crystal & symmetry & case & method & remark & result & observed \\
\hline
BaRu2P2 & I4/mmm & - & r2SCAN meta-GGA & - & cell volume per atom 20.1 Å³ per atom & - \\
Sn2STe & Pm & -0.75% biaxial strain in the (010) plane & DFT (PBEsol) & - & calculated band gap 0.00 eV & - \\
Y2InGaS6 & P-6m2 & - & MACE-MPA-0 (machine-learned potential) & without LO-TO splitting & highest optical phonon frequency at Γ 343 cm⁻¹ & - \\
TiRuNiGa & P4mm & - & DFT (PBEsol) & - & average DOS within approximately ±0.2 eV of the Fermi level 0.387 states/eV per atom & - \\
SnBi2Sb2Te7 & P-3m1 & at 1 GPa & PBE+D3(BJ) & - & cell volume per atom 31.5 Å³ per atom & - \\
LaFe4P12 & Im-3 & -1.6% uniaxial strain along [111] & RPBE & - & average DOS within approximately ±0.4 eV of the Fermi level 0.303 states/eV per atom & - \\
TiTaAl6 & C2/m & - & SCAN & - & calculated band gap 0.00 eV & - \\
Mn2Ag4GaSi & R-3m & - & DFT (PBE) & - & net magnetic moment μ 1.02 μ_B/atom & - \\
Si6GeSn5 & Cm & +6.75% shear strain between [010] and [001] & PET-OMat-S (machine-learned potential) & - & strain energy per atom 9.552 meV atom⁻¹; shear stress component 1.600 GPa & - \\
MoSiC2 & P3m1 & - & DFT (PBE) & - & average DOS within approximately ±0.2 eV of the Fermi level 0.447 states/eV per atom & - \\
La3Sn & Pm-3m & - & DFT (PBE) & - & cell volume per atom 32.1 Å³ per atom & volume 33.65 Å³/atom (diffraction) \\
Y4NiCd & F-43m & - & DFT (PBE) & - & E_form -0.31 eV per atom & - \\
thortveitite-type In2Si2O7 & - & - & MACE-MPA-0 (machine-learned potential) & - & cell volume per atom 12.4 Å³ per atom & volume 11.89 Å³/atom (300 K, diffraction) \\
MgMn5S3Se3 & P3m1 & +3% biaxial strain in the (10-10) plane & DFT (PBE) & - & net magnetic moment μ 2.08 μ_B/atom & - \\
CuPt-ordered Ga2AsSb & - & - & DFT-LDA & - & frequency of the lowest Γ-point optical mode (negative values denote imaginary frequencies) 51.12 cm⁻¹ & - \\
MgZn3O4 & R3m & -1% biaxial strain in the (10-10) plane & PET-OMAD-S (machine-learned potential) & - & cell volume per atom 11.7 Å³ per atom & - \\
In4PAs2Sb & Pmm2 & - & MACE-MPA-0 (machine-learned potential) & without LO-TO splitting & highest optical phonon frequency at Γ 283 cm⁻¹ & - \\
ZrN & P63/mmc & - & MACE-MPA-0 (machine-learned potential) & - & frequency of the lowest Γ-point optical mode (negative values denote imaginary frequencies) 115.6 cm⁻¹ & - \\
LiAuF6 & R-3 & -0.8% biaxial strain in the (0001) plane & DFT-LDA & - & frequency of the lowest Γ-point optical mode (negative values denote imaginary frequencies) 171.4 cm⁻¹ & - \\
BaSrHf2O6 & P4/mmm & -2% biaxial strain in the (001) plane & DFT (PBE) & - & electron band mass 0.48 m₀ & - \\
InAlP2 & P-4m2 & -1% biaxial strain in the (001) plane & HSE06@PBE & - & calculated band gap 2.15 eV & Al0.5In0.5P (alloy, F-43m): smallest direct gap 2.61 eV (film, 6e+17 carriers per cm³, p-type cladding layer in laser structure, photoreflectance) \\
SmPd2Ga2 & I4/mmm & - & LDA (VWN) & - & net magnetic moment μ 1.20 μ_B/atom & - \\
GdInN2 & R-3m & +3% biaxial strain in the (0001) plane, other dimensions held & DFT (PBE) & - & net magnetic moment μ 1.75 μ_B/atom & - \\
HfRu2NbO8 & P2/m & - & DFT (PBEsol) & doubtful & electron spin polarization in an energy window around EF -10.99 %; largest local spin magnetic moment μ_spin 0.221 μB & - \\